With MACE-MPA-0 (machine-learned potential), we obtain for Zn2SnO4 (Pbam) a volume of 12 Å³/atom. With PBE+D3(BJ), we obtain for Ti2Pt3Se10 (P-3m1) (-1.5% biaxial strain in the (11-20) plane, other dimensions held) an energy relative to the unstrained cell of 4.137 meV/atom and a mean in-plane stress, positive in tension of -2.156 GPa. Calculations on F$_4$MgPd (Cmmm, orthorhombic) (cell parameters taken from MgNiF$_4$) with GGA-PBE yield a density of states within about 0.2 eV of the Fermi level of 1.263 states/eV per atom. With SevenNet-0+D3(BJ) (machine-learned potential), we obtain for YSc4AlN6 (Cm) a volume of 11 Å³/atom. Calculations on CN$_5$Ti$_6$ (C2/m, monoclinic) with MACE-MPA-0 (machine-learned potential) (remark: without LO-TO splitting) yield a highest zone-center phonon of 640 cm-1. With GGA-PBE, we obtain for marcasite-type As$_2$Ru (Pnnm, orthorhombic) an elastic Debye temperature of 461.9 K. With PET-OMAD-S (machine-learned potential), we obtain for AgAlSeTe (Cc, monoclinic) ((001)-plane biaxial strain: -1.2%) an energy relative to the unstrained cell of 1.143 meV/atom and a mean in-plane stress, positive in tension of -0.577 GPa. Experimentally, SiZr (Cmcm) has a volume of 17.49 Å³/atom (diffraction). With SevenNet-l3i5 (machine-learned potential), we obtain for CrB-type SiZr a volume of 18 Å³/atom. Calculations on MgMn$_2$Se$_3$ (Cmcm, orthorhombic) ((001)-plane biaxial strain: +1.5%) with GGA-PBEsol yield a largest spin moment on one atom of 4.550 μB. With r²SCAN+D3(BJ), we obtain for NbS$_4$W (P$\bar{6}$m2, hexagonal) a formation energy of -1.1 eV/atom. Calculations on Li$_2$S$_4$SnTl$_2$ (Ibam, orthorhombic) with MACE-MPA-0 (machine-learned potential) yield a volume of 25 Å³/atom. Calculations on η-Hf$_3$N$_2$ (R$\bar{3}$m, rhombohedral) (uniaxially strained by +2% along [0001]) with MACE-MPA-0 (machine-learned potential) yield an energy relative to the unstrained cell of 4.870 meV/atom and a uniaxial stress, positive in tension of 5.546 GPa. Calculations on Cu2BC2 (I4/mmm) with SevenNet-l3i5 (machine-learned potential) (remark: doubtful: it relaxed to a cell whose proportions differ from the given one's by over 8%) yield a volume of 10 Å³/atom. With MACE-MPA-0 (machine-learned potential), we obtain for C$_2$Hf$_4$N$_3$Zr (Imm2, orthorhombic) ((001)-plane biaxial strain: +1%) an energy relative to the unstrained cell of 4.292 meV/atom and a mean in-plane stress, positive in tension of 5.608 GPa. Calculations on MoP$_4$TaW$_2$ (Amm2, orthorhombic) with GGA-PBEsol yield a density of states within about 0.2 eV of the Fermi level of 0.381 states/eV per atom. Measurements on CoFe (Pm-3m) find an ordered moment of 2.8 μB (for Fe, ordered alloy, approximate, neutron diffraction and magnetization). Calculations on B2 CoFe with GGA-PBEsol yield an elastic constant C12 of 177.8 GPa, an elastic constant C44 of 143.7 GPa, a largest spin moment on one atom of 2.714 μB, a Poisson's ratio (Hill average) of 0.301, a longitudinal speed of sound in a polycrystal of 6.318 km/s and a transverse speed of sound in a polycrystal of 3.370 km/s. Calculations on HfO$_6$Pb$_2$Zr (P4mm, tetragonal) with PW91 yield a calculated band gap of 2.2 eV. Calculations on CaO$_6$PbTi$_2$ (Pmm2, orthorhombic) with GGA-PBE (remark: doubtful) yield a hole mass (harmonic mean over directions) of 1.413 m_e. With GGA-PBE, we obtain for a 2D form of S$_4$SnV a work function of 5.9 eV. Calculations on Al$_2$LaLuO$_6$ (I$\bar{4}$2m, tetragonal) (uniaxially strained by -2% along [110]) with GGA-PBE yield a volume of 11 Å³/atom. Calculations on Ge$_2$NiO$_7$Pb$_2$ (P2$_1$2$_1$2, orthorhombic) with PBE+U yield a lattice constant a of 8.209 Å, a lattice constant b of 8.509 Å and a lattice constant c of 5.445 Å. Calculations on cubic Cl$_3$CsPb ((001)-plane biaxial strain: +1.6%, cell clamped out of plane) with SevenNet-0 (machine-learned potential) (remark: without LO-TO splitting) yield a highest zone-center phonon of 94 cm-1. Experimentally, Fe0.5Ni0.5 (alloy, Fm-3m) has a saturation moment per atom of 1.56 μB (single crystal, 300 K, disordered, volume magnetization). With r²SCAN, we obtain for L10 FeNi (P4/mmm, tetragonal) a magnetic moment of 1.8 μB/atom. Calculations on cuprite-type Ag2O (Pn-3m) with r²SCAN yield a lowest optical phonon at the zone centre (negative if imaginary) of 45.00 cm⁻¹. With GGA-PBE, we obtain for TiSi2O6 (C222) a lattice constant a of 5.179 Å, a lattice constant b of 9.491 Å, a lattice constant c of 5.856 Å, a density of 2.308 g/cm³, a mean distance to the nearest neighbour of 1.650 Å and a shortest distance from Si to its first shell of neighbours of 1.625 Å. With GGA-PBE, we obtain for Al3P2As (P3m1) (+1.5% uniaxial strain along [0001]) an energy relative to the unstrained cell of 2.060 meV/atom and a uniaxial stress, positive in tension of 2.049 GPa. Calculations on AuAg2Sn2 (Aea2) with GGA-PBE yield a density of states within about 0.2 eV of the Fermi level of 0.292 states/eV per atom. Calculations on O$_6$SnSrTi$_2$ (R32, rhombohedral) with SevenNet-l3i5 (machine-learned potential) yield a lowest optical phonon at the zone centre (negative if imaginary) of -170.1 cm⁻¹. Calculations on GeSi2O6 (C222) (-0.5% biaxial strain in the (001) plane) with rigid-ion Morse (force field) yield an energy relative to the unstrained cell of 0.304 meV/atom and a mean in-plane stress, positive in tension of -0.658 GPa. In experiments on AlTi (tetragonal P4/mmm), a = 2.831, c = 4.067 Å (phase in multiphase Ta-doped Ti-Al alloy, XRD Rietveld refinement). In experiments on AlTi (γ, tetragonal, P4/mmm), the density is 3.84 g/cm³. Calculations on gamma AlTi with r²SCAN yield a lattice constant a of 2.814 Å, a lattice constant c of 4.054 Å, a density of 3.871 g/cm³ and a mean distance to the nearest neighbour of 2.814 Å. With EAM (force field), we obtain for Co2Pt2PdNi (C2/m) (-0.5% biaxial strain in the (001) plane) a volume of 13 Å³/atom. Calculations on CaO$_7$Pb$_2$V$_2$ (Cmc2$_1$, orthorhombic) with PBE+U yield a largest spin moment on one atom of 0.990 μB.